First-principles data

r²SCAN+rVV10 gives NbIrCo (P63/mmc) a formation energy of -0.36 eV per atom.
HSE12s gives Al2TaC2 (C2/m) (C2/m ordering) a theoretical band gap of 0.00 eV.
GGA-PBEsol gives Ta3VO8 (I-42m) a theoretical band gap of 0.00 eV.
r²SCAN predicts that HfZrMg4 (Immm) has a density of 4.656 g/cm³, a mean distance to the nearest neighbour of 2.932 Å, a lattice constant a of 4.976 Å, a lattice constant b of 6.098 Å, a lattice constant c of 8.626 Å and a mean distance from the Mg site to its 3 nearest neighbours of 2.874 Å.
PET-OMAD-S (machine-learned potential) predicts that NbVRu4Zn2 (P4/mmm) (+0.5% axial strain in the [110] direction) has an energy relative to the unstrained cell of 0.307 meV/atom and a uniaxial stress, positive in tension of 1.472 GPa.
EAM (force field) predicts that Ti2W7 (P-3m1) (+3.6% uniaxial strain along [1-100]) has a volume of 16.6 Å³ per atom.
SevenNet-0 (machine-learned potential) gives RuCo2NiAl4 (P4/mmm) a shear modulus (Hill average) of 54.37 GPa, a Young's modulus (Hill average) of 148.9 GPa, an elastic constant C11 of 226.9 GPa, an elastic constant C12 of 170.9 GPa, an elastic constant C13 of 168.8 GPa and an elastic constant C33 of 237.3 GPa.
GGA-PBEsol predicts that FeSi-type MnSi has an elastic constant C44 of 155.8 GPa, a largest spin moment on one atom of 0.947 μB, a Poisson's ratio (Hill average) of 0.219, a longitudinal speed of sound in a polycrystal of 8.279 km/s, a transverse speed of sound in a polycrystal of 4.964 km/s and an elastic Debye temperature of 731.5 K. In the lab, it shows a C44 of 126.2 GPa (single crystal, 6.5 K, ultrasonic pulse-echo), an ordered moment of 0.4 μB (cubic B20, for Mn, helimagnetic ordered state) and a Debye temperature of 660 K (B20, from elastic constants).